PBEsol gives face-centered cubic sodium a D_calc of 1.051 g/cm³, a ⟨dNN⟩ of 3.718 Å, a cell length a of 5.257 Å and a minimum distance from Na to any other atom of 3.718 Å. As measured, Na (Fm-3m) has a = 5.35 Å (A1, incomplete transformation by working at -253 C). As measured, Na (Im-3m) has a density of 970 kg/m³ (at STP).

PBEsol gives antifluorite magnesium germanide a D_calc of 3.131 g/cm³, a ⟨dNN⟩ of 2.754 Å, a cell length a of 6.360 Å and a ⟨dNN⟩ (Ge site, 8-fold coordination) of 2.754 Å. Measurements on Mg2Ge (Fm-3m) find a density of 3.09 g/cm³ (298 K) and a = 6.39 Å.

PBEsol gives VNbCS in R3m a D_calc of 6.314 g/cm³, a ⟨dNN⟩ of 2.205 Å, a cell length a of 3.162 Å, a length of lattice vector c of 17.12 Å and a ⟨dNN⟩ (S site, 6-fold coordination) of 2.565 Å.

PBEsol predicts that fluorite-type PtSn₂ has a D_calc of 10.70 g/cm³, a ⟨dNN⟩ of 2.794 Å, a cell length a of 6.452 Å and a ⟨dNN⟩ (Sn site, 4-fold coordination) of 2.794 Å. Measurements on it find a = 6.425 Å (fluorite type).

PBEsol predicts that rhombohedral cadmium metastannate has a D_calc of 7.097 g/cm³, a ⟨dNN⟩ of 2.095 Å, a cell length a of 5.493 Å, a length of lattice vector c of 14.99 Å and a ⟨dNN⟩ (Sn site, 6-fold coordination) of 2.092 Å. Experimentally, it has a = 5.453, c = 14.96 Å. Experimentally, CdSnO3 (perovskite type, Pnma) has a density of 7.615 g/cm³ (X-ray cell volume).

PBEsol gives antifluorite potassium selenide a D_calc of 2.361 g/cm³, a ⟨dNN⟩ of 3.299 Å, a cell length a of 7.619 Å and a ⟨dNN⟩ (Se site, 8-fold coordination) of 3.299 Å. In the lab, it shows a density of 2.29 g/cm³ and a = 7.692 Å (antifluorite).

r2SCAN predicts that Hf₂CP in R3m has a D_calc of 8.563 g/cm³, a ⟨dNN⟩ of 2.252 Å, a cell length a of 3.699 Å, a length of lattice vector c of 19.64 Å and a ⟨dNN⟩ (P site, 4-fold coordination) of 2.513 Å.

r2SCAN predicts that MoSi₂C₃ in P3m1 has a D_calc of 4.658 g/cm³, a ⟨dNN⟩ of 1.909 Å, a cell length a of 3.100 Å, a length of lattice vector c of 8.060 Å and a ⟨dNN⟩ (Mo site, 4-fold coordination) of 2.041 Å.

PBEsol predicts that NiPd in I41/amd has a D_calc of 10.85 g/cm³, a ⟨dNN⟩ of 2.594 Å, a cell length a of 3.668 Å, a length of lattice vector c of 7.510 Å and a ⟨dNN⟩ (Pd site, 12-fold coordination) of 2.615 Å.

PBEsol predicts that B₂SbP in P-4m2 has a D_calc of 4.996 g/cm³, a ⟨dNN⟩ of 2.065 Å, a mean P–neighbor distance (4 nearest neighbors) of 2.015 Å and a mean Sb–neighbor distance (4 nearest neighbors) of 2.217 Å.

r2SCAN predicts that antifluorite magnesium silicide (-0.75% equibiaxial strain in (001)) has a D_calc of 2.035 g/cm³, a ⟨dNN⟩ of 2.729 Å, a minimum distance from Si to its nearest neighbors of 2.729 Å, a d_max from Si to its first coordination shell of 2.729 Å and a strain component in the direction normal to (001) of 0.281 %. In experiments on unstrained Mg2Si (cubic, Fm-3m), the density is 1.99 g/cm³ (298 K).

PBEsol gives Zr₃HfN₄ in Cmmm a D_calc of 9.016 g/cm³, a ⟨dNN⟩ of 2.256 Å, a cell length a of 6.421 Å, a unit cell dimension b of 9.083 Å, a length of lattice vector c of 3.209 Å and a ⟨dNN⟩ (Hf site, 6-fold coordination) of 2.243 Å.

PBEsol gives 2H-ScCuO₂ in P6₃/mmc a D_calc of 4.626 g/cm³, a ⟨dNN⟩ of 1.890 Å, a cell length a of 3.208 Å, a length of lattice vector c of 11.32 Å and a ⟨dNN⟩ (Cu site, 2-fold coordination) of 1.817 Å. Experiment gives ScCuO2 (P63/mmc) a = 3.223, c = 11.413 Å (delafossite, 2H).

PBEsol predicts that cuprite copper(I) oxide (-1% equibiaxial strain in (001)) has a D_calc of 6.285 g/cm³, a ⟨dNN⟩ of 1.831 Å, a minimum distance from O to its nearest neighbors of 1.831 Å, a d_max from O to its first coordination shell of 1.831 Å and a strain component in the direction normal to (001) of 1.778 %. Experimentally, unstrained Cu2O (cubic, Pn-3m) has a density of 6 g/cm³ (298 K).

PBEsol gives AgCuRu in P3m1 a D_calc of 10.89 g/cm³, a ⟨dNN⟩ of 2.614 Å, a cell length a of 2.681 Å, a length of lattice vector c of 6.673 Å and a ⟨dNN⟩ (Ru site, 12-fold coordination) of 2.698 Å.

PBEsol predicts that GaSbBP3 in P3m1 has a D_calc of 4.253 g/cm³, a ⟨dNN⟩ of 2.198 Å, a cell length a of 3.458 Å, a length of lattice vector c of 11.13 Å and a ⟨dNN⟩ (Sb site, 4-fold coordination) of 2.770 Å.